Formula	Space group	Case	expt.	Method	Remark	Result
tetragonal MnAl3(100) slab	P42/mnm	9.3 Å film	-	PBEsol+DMFT	-	largest long-lived d-shell local moment in the paramagnetic state 3.475 Bohr magnetons; maximum equal-time d-shell moment 3.615 Bohr magnetons
monoclinic VTeSe4	C2/m	nanosheet, 4 layers	-	LDA	-	density of states N(E) averaged over approximately EF ± 0.2 eV 0.512 states/eV per atom; spin polarisation near the Fermi level 85.14 %; largest atomic spin magnetic moment 1.194 Bohr magnetons
monoclinic Mg2La8In(001) slab	C2/m	22.8 Å film	-	r²SCAN	-	density of states N(E) averaged over approximately EF ± 0.2 eV 1.103 states/eV per atom
tetragonal RuCoNiAl(100) slab	I-4m2	7.2 Å film	-	r²SCAN	doubtful: it includes the strain energy of another functional's geometry	surface energy γ 2.31 J/m2
TiPt2S5Se	P3m1	As substituting for Se, 1 in 4	-	MACE-MPA-0+D3(BJ) (machine-learned potential)	-	ΔE_sub 1.49 eV
BaMg2O3	Immm	(100) surface, 5.3 Å film	-	HSE	-	mean nearest-neighbor separation 2.094 angstrom; z_max − z_min of the slab's atomic positions 3.750 angstrom; shortest interatomic distance 1.929 angstrom
monoclinic Mg2Zn3Se2Te3	Cm	In_Zn center (site 1 of 3), 1 in 9	-	HSE	-	ΔE_sub 1.53 eV
tetragonal NbTa8	I4/mmm	-	-	r²SCAN	-	calculated density 15.72 g/cm³; mean nearest-neighbor separation 2.858 angstrom; lattice parameter along the a axis 9.926 angstrom; unit-cell edge length c 3.304 angstrom; mean nearest-neighbour (NN) distance of tantalum for a coordination number of 8 2.865 angstrom
monoclinic MgCdHgTe3	Cm	-	-	GGA-PBEsol	-	hole effective mass mh* harmonically averaged over directions 0.175 mₑ; modulus of rigidity (Hill average) 13.08 GPa; Young's modulus (Voigt–Reuss–Hill average) 35.33 GPa; νH 0.351; vL (polycrystal) 3.115 km s⁻¹
rhombohedral PtBi2Se(11-20) slab	R-3m	4.0 Å film	-	r2SCAN+SOC	-	work function 4.44 eV
orthorhombic LaYNiCu	Amm2	neutral Ni_Cu center, 24-atom cell, from the pure elements	-	LDA	doubtful: it includes the strain energy of another functional's geometry	ΔEf -0.17 eV
tetragonal iron diindium tetraselenide (FeIn2Se4)	I-42m	-	-	LDA	-	net magnetization 0.57 μB per atom
tetragonal CeRuAsO(101) slab	P4/nmm	7.2 Å film	-	GGA-PBEsol	-	net magnetization 0.08 μB per atom
CaCuAs	I41md	(110) surface, 5.8 Å film	-	GGA-PBEsol	-	surface energy γ 0.87 J/m2
monoclinic In2Ga2Se3Te	Pm	nanosheet, 1 layer	-	HISS	-	calculated lowest direct band-gap energy E_dir 2.603 eV
tetragonal MgYSn2	I4/mmm	neutral Sn_i center, 36-atom cell	-	mBEEF	-	density of states N(E) averaged over approximately EF ± 0.4 eV 0.451 states/eV per atom
KTaO3	Pm-3m	W substituting for Ta, 1 in 8	undoped KTaO3 (Pm-3m): band gap 3.5 eV (powder, diffuse reflectance)	HSE	-	calculated largest spacing between adjacent energy levels near the Fermi level 2.825 eV; calculated energy gap between occupied and unoccupied states 0.000 eV
triclinic Pd3InAs	P1	neutral Vac_Pd center (site 6 of 6), 30-atom cell, from the pure elements	-	GGA-PBEsol	-	ΔEf 1.45 eV
tetragonal YFeGe	I4/mmm	-	-	HSE	-	density of states N(E) averaged over approximately EF ± 0.2 eV 0.450 states/eV per atom; spin polarisation near the Fermi level -43.20 %; largest atomic spin magnetic moment 2.344 Bohr magnetons
orthorhombic NbMoSi	Pnma	neutral Vac_Mo center, 24-atom cell, from the pure elements	-	PET-OMAD-S (machine-learned potential)	-	ΔEf 1.66 eV
V2Ga	-	(110) film, about 11 Å thick	-	r²SCAN	-	density of states N(E) averaged over approximately EF ± 0.2 eV 0.648 states/eV per atom; spin polarisation near the Fermi level 8.72 %; largest atomic spin magnetic moment 1.557 Bohr magnetons
β-gallium sesquioxide	C2/m	Ni_Ga center (6-fold site), 8.33% Ni	undoped Ga2O3 (beta, monoclinic, C2/m): band gap 4.6 eV (powder, 300 K, diffuse reflectance)	HISS	doubtful	calculated largest spacing between adjacent energy levels near the Fermi level 3.318 eV
MnZnTi2O6	R3	Cd substituting for Zn, 1 in 4	-	optPBE-vdW	-	M_tot per cell 20 Bohr magnetons; largest atomic spin magnetic moment 4.337 Bohr magnetons
monoclinic Cu2SbTe3(010) slab	Cc	7.3 Å film	-	GGA-PBEsol	-	work function 4.83 eV
monoclinic PbGe2F6(010) slab	C2/m	10.4 Å film	-	LDA	-	ionization potential 6.20 eV
trigonal IrCu3Al6(11-20) slab	P3m1	4.1 Å film	-	HSE	-	work function 4.66 eV
NaBiZr2O6	R3	Pb substituting for Bi, 1 in 4	-	r²SCAN	-	M_tot per cell 1 Bohr magnetons; largest atomic spin magnetic moment 0.179 Bohr magnetons
silicon diarsenide (SiAs2)	-	neutral Vac_Si center (site 2 of 2) in a sheet, 48-atom cell	-	r2SCAN+rVV10	-	ionization potential 5.56 eV
Cd3HgSeTe3	Cm	(010) surface, 6.8 Å film	-	HSE	-	electron affinity 3.80 eV
Hf3ZrC2N2	C2/m	(010) surface, 6.5 Å film	-	r²SCAN	-	density of states N(E) averaged over approximately EF ± 0.2 eV 0.542 states/eV per atom
tetragonal GdZnAsO(100) slab	P4/nmm	3.9 Å film	-	HSE	-	largest atomic spin magnetic moment 6.854 Bohr magnetons
cubic Nb3Au	Pm-3n	Ga_Au center, 1 in 8	-	SG4	-	ΔE_sub -0.61 eV